KZnAs (P63/mmc): theory against experiment

Volume: calculated: r²SCANh 26.14 Å³/atom; r²SCAN+D3(BJ) 25.4 Å³/atom; SevenNet-l3i5 (machine-learned potential) 27.53 Å³/atom; GAM 28.75 Å³/atom; DFT-PBE 27.3 Å³/atom; DFT (LDA) 24.29 Å³/atom; PET-OMat-S (machine-learned potential) 27.42 Å³/atom; MACE-MPA-0 (machine-learned potential) 27.78 Å³/atom; DFT-PBEsol 25.83 Å³/atom; optB86b-vdW 26.03 Å³/atom; hybrid DFT (HSE06) 26.78 Å³/atom; HSEsol 25.78 Å³/atom; r²SCAN+rVV10 25.69 Å³/atom; DFT (r2SCAN) 26.22 Å³/atom | measured: 26.43 Å³/atom (diffraction)
Lattice constant c: calculated: DFT-PBEsol 10.16 Å; hybrid DFT (HSE06) 10.35 Å | measured: 10.234 Å (diffraction)
Lattice constant a: calculated: DFT-PBEsol 4.197 Å; hybrid DFT (HSE06) 4.239 Å | measured: 4.23 Å (diffraction)